Calculated properties

compound	space group	theory	volume [Å³ per atom]	measured
ScIrTe	No. 62	r²SCAN+rVV10	19.6	-
ErCl3	I4/m	r²SCAN+rVV10	32.5	-
AgIn5	P4/mmm	r2SCAN	24.3	-
AuInSiTe₄	No. 16	r2SCAN	32.8	-
carbon dioxide-III	No. 64	rev-vdW-DF2	14.8	CO2 (Pa-3): volume 14.82 Å³/atom (150 K, diffraction)
MgSn₂O₅	No. 2	HSE06	11.8	-
fergusonite lanthanum orthoniobate	No. 15	r2SCAN	13.9	volume 13.95 Å³/atom (diffraction)
K₂(NO₃)(N₃)	No. 29	r²SCAN+rVV10	14.7	-
Ca₂In₂O₅	No. 63	HSE06	13.0	-
MnIn	No. 123	r2SCAN	18.3	-
NbNiH3	Cmcm	r2SCAN	7.2	-
Mg₃Ni₂₀B₆	No. 225	PBEsol	9.8	volume 10.18 Å³/atom (diffraction)